{"formula": "ZrSiO4", "sg": "F-43m", "case": "Al substituting for Si, 1 in 4", "xc": "PBEsol", "lattice parameter a [angstrom]": 8.325, "⟨d_NN⟩ (dopant site, 4-fold coordination) [angstrom]": 1.749, "relative change in mean atomic volume [%]": 2.699}
{"formula": "YTiZr2", "sg": "No. 156", "case": "Lu_Zr (site 2 of 6), 4.17% Lu", "xc": "PBE", "lattice parameter a [angstrom]": 3.262, "c [angstrom]": 31.01, "⟨d_NN⟩ (dopant site, 12-fold coordination) [angstrom]": 3.178, "relative change in mean atomic volume [%]": 0.415}
{"formula": "Ga3AlN2P2", "sg": "P3m1", "case": "S substituting for N (next to 1 Al and 3 Ga), 12.5% S", "xc": "PBEsol", "lattice parameter a [angstrom]": 3.550, "c [angstrom]": 11.58, "⟨d_NN⟩ (dopant site, 4-fold coordination) [angstrom]": 2.393, "relative change in mean atomic volume [%]": 4.069}
{"formula": "InGa5N6", "sg": "No. 146", "case": "S_N (site 2 of 4), 1 in 12", "xc": "PBE", "lattice parameter a [angstrom]": 5.794, "c [angstrom]": 16.39, "⟨d_NN⟩ (dopant site, 4-fold coordination) [angstrom]": 2.393, "relative change in mean atomic volume [%]": 6.578}
{"formula": "TaNbCN", "sg": "No. 160", "xc": "PBEsol", "lattice parameter a [angstrom]": 3.125, "c [angstrom]": 15.35, "crystal density [g/cm3]": 11.51, "average nearest-neighbor distance [angstrom]": 2.178, "shortest interatomic distance [angstrom]": 2.152}
{"formula": "HfZr4C2N3", "sg": "No. 8", "case": "P_C (next to 2 Hf and 4 Zr), 1 in 6", "xc": "PBE", "lattice parameter a [angstrom]": 10.96, "cell parameter along the b axis [angstrom]": 3.309, "c [angstrom]": 8.103, "⟨d_NN⟩ (dopant site, 6-fold coordination) [angstrom]": 2.473, "relative change in mean atomic volume [%]": 2.877}
{"formula": "TiPt3SSe7", "sg": "No. 6", "xc": "r²SCAN+D3(BJ)", "lattice parameter a [angstrom]": 6.205, "cell parameter along the b axis [angstrom]": 3.645, "c [angstrom]": 11.41}
{"formula": "hcp copper", "case": "Zn_Cu, under -1.2% of biaxial strain in the (0001) plane, 6.25% Zn", "xc": "PBEsol", "lattice parameter a [angstrom]": 2.501}
{"formula": "ScP (scandium monophosphide)", "case": "(001)-oriented film, about 11 Å thick", "xc": "PBE", "lattice parameter a [angstrom]": 3.754, "average nearest-neighbor distance [angstrom]": 2.617, "z_max − z_min of the atomic positions [angstrom]": 8.130}
{"formula": "Mg2TiO4 (dimagnesium titanate)", "sg": "No. 91", "case": "Cl_O (next to 3 Mg and 1 Ti), 1 in 16", "xc": "LDA", "lattice parameter a [angstrom]": 5.989, "c [angstrom]": 8.410, "⟨d_NN⟩ (dopant site, 4-fold coordination) [angstrom]": 2.413, "relative change in mean atomic volume [%]": 3.648}
{"formula": "Zr3HfO8", "sg": "No. 25", "xc": "r2SCAN", "lattice parameter a [angstrom]": 3.593, "cell parameter along the b axis [angstrom]": 7.184, "c [angstrom]": 5.212}
{"formula": "MgSnAs2", "sg": "No. 160", "xc": "PBE", "lattice parameter a [angstrom]": 4.337, "c [angstrom]": 21.05, "crystal density [g/cm3]": 4.255, "average nearest-neighbor distance [angstrom]": 2.612, "shortest interatomic distance [angstrom]": 2.564}
{"formula": "B20 cobalt monosilicide", "sg": "No. 198", "case": "Fe_Co, 25% Fe", "xc": "PBEsol", "lattice parameter a [angstrom]": 4.395, "⟨d_NN⟩ (dopant site, 13-fold coordination) [angstrom]": 2.517, "relative change in mean atomic volume [%]": 0.626}
{"formula": "VSnS4", "sg": "No. 10", "xc": "PBE+D3(BJ)", "lattice parameter a [angstrom]": 5.420, "cell parameter along the b axis [angstrom]": 3.443, "c [angstrom]": 6.266, "crystal density [g/cm3]": 4.232, "average nearest-neighbor distance [angstrom]": 2.408, "β (conventional cell) [degrees]": 90.73}
{"formula": "FeNiP", "sg": "P-62m", "xc": "PBEsol", "lattice parameter a [angstrom]": 5.703, "c [angstrom]": 3.367}
{"formula": "MgCdPCl", "sg": "No. 24", "case": "Ge_P, 1 in 8", "xc": "PBE", "lattice parameter a [angstrom]": 5.984, "cell parameter along the b axis [angstrom]": 6.440, "c [angstrom]": 12.00, "⟨d_NN⟩ (dopant site, 4-fold coordination) [angstrom]": 2.653, "relative change in mean atomic volume [%]": 2.529}
{"formula": "skutterudite cobalt triantimonide", "xc": "r2SCAN", "lattice parameter a [angstrom]": 9.052, "experimental value": "a = 9.039 Å (skutterudite, 298 K)"}
{"formula": "SnSSe", "sg": "No. 156", "xc": "PBE+D3(BJ)", "lattice parameter a [angstrom]": 3.752, "c [angstrom]": 11.85, "crystal density [g/cm3]": 5.283, "average nearest-neighbor distance [angstrom]": 2.642, "average spacing between adjacent layers [angstrom]": 5.923}
{"formula": "TiMoCo", "sg": "No. 46", "case": "Pt_Co, 1 in 8", "xc": "PBEsol", "lattice parameter a [angstrom]": 4.831, "cell parameter along the b axis [angstrom]": 5.882, "c [angstrom]": 5.925, "⟨d_NN⟩ (dopant site, 10-fold coordination) [angstrom]": 2.578, "relative change in mean atomic volume [%]": 2.274}
{"formula": "SnSiGe2", "sg": "P-4m2", "case": "P substituting for Ge, 1 in 16", "xc": "r2SCAN", "lattice parameter a [angstrom]": 4.119, "c [angstrom]": 5.835, "⟨d_NN⟩ (dopant site, 4-fold coordination) [angstrom]": 2.494, "relative change in mean atomic volume [%]": -0.063}
{"formula": "WMo3Se4Te4", "sg": "No. 6", "xc": "rev-vdW-DF2", "lattice parameter a [angstrom]": 5.917, "cell parameter along the b axis [angstrom]": 3.419, "c [angstrom]": 13.63}
{"formula": "fcc calcium metal", "sg": "No. 225", "xc": "PBEsol", "lattice parameter a [angstrom]": 5.455, "crystal density [g/cm3]": 1.640, "average nearest-neighbor distance [angstrom]": 3.857, "shortest interatomic distance [angstrom]": 3.857, "experimental value": "a = 5.582 Å (fcc), density 1.54 g/cm³ (cubic)"}
{"formula": "Na2PdAs2", "sg": "No. 63", "xc": "PBE", "lattice parameter a [angstrom]": 6.011, "cell parameter along the b axis [angstrom]": 13.53, "c [angstrom]": 5.758, "crystal density [g/cm3]": 4.286, "average nearest-neighbor distance [angstrom]": 2.722, "average bond length from Pd to its 4 closest atoms [angstrom]": 2.532}
{"formula": "MoH", "sg": "No. 131", "case": "F_H, 25% F", "xc": "PBE", "lattice parameter a [angstrom]": 3.011, "c [angstrom]": 4.725, "⟨d_NN⟩ (dopant site, 4-fold coordination) [angstrom]": 2.172, "relative change in mean atomic volume [%]": 12.67}
{"formula": "β-bismuth(I) iodide", "case": "Si_Bi (3-fold site), 1 in 12", "xc": "r²SCAN+D3(BJ)", "lattice parameter a [angstrom]": 14.70, "cell parameter along the b axis [angstrom]": 4.348, "c [angstrom]": 10.70, "⟨d_NN⟩ (dopant site, 3-fold coordination) [angstrom]": 2.715, "relative change in mean atomic volume [%]": -1.778}
{"formula": "Sn2S3Te", "sg": "No. 156", "case": "As_Te, 1 in 4", "xc": "PBE+D3(BJ)", "lattice parameter a [angstrom]": 3.713, "c [angstrom]": 12.09, "⟨d_NN⟩ (dopant site, 3-fold coordination) [angstrom]": 2.700, "relative change in mean atomic volume [%]": -1.222}
{"formula": "TiSe2 (titanium(IV) selenide)", "case": "freestanding sheet", "xc": "PBEsol", "lattice parameter a [angstrom]": 3.462, "z_max − z_min of the atomic positions [angstrom]": 3.109}
{"formula": "L12 Fe3Ge", "xc": "PBE", "lattice parameter a [angstrom]": 3.637, "crystal density [g/cm3]": 8.288, "average nearest-neighbor distance [angstrom]": 2.572, "shortest interatomic distance [angstrom]": 2.572, "experimental value": "a = 3.66 Å (cubic L1_2 (ε1))"}
{"formula": "tetragonal tungstia", "sg": "No. 130", "case": "N_O (next to 1 W), 4.17% N", "xc": "r2SCAN", "remark": "doubtful: the cells may differ in a second way, such as a distortion that only some of them made, so their differences needn't come from the stated change", "lattice parameter a [angstrom]": 5.290, "c [angstrom]": 7.834, "relative change in mean atomic volume [%]": 0.818}
{"formula": "BaSeO3", "sg": "P21/m", "xc": "PBEsol", "lattice parameter a [angstrom]": 4.645, "cell parameter along the b axis [angstrom]": 5.642, "c [angstrom]": 6.792, "crystal density [g/cm3]": 5.156, "average nearest-neighbor distance [angstrom]": 1.924, "β (conventional cell) [degrees]": 107.0, "experimental value": "a = 4.677, b = 5.645, c = 6.851 Å (single crystal, single-crystal X-ray diffraction, on the paper's own axes)"}
{"formula": "HfC (hafnium(IV) carbide)", "sg": "No. 186", "xc": "PBEsol", "lattice parameter a [angstrom]": 3.772, "c [angstrom]": 9.220}
{"formula": "Mg3Zn5O8", "sg": "P3m1", "case": "Al substituting for Zn (site 5 of 5), 1 in 15", "xc": "PBEsol", "lattice parameter a [angstrom]": 3.261, "c [angstrom]": 20.60, "⟨d_NN⟩ (dopant site, 4-fold coordination) [angstrom]": 1.808, "relative change in mean atomic volume [%]": 0.000}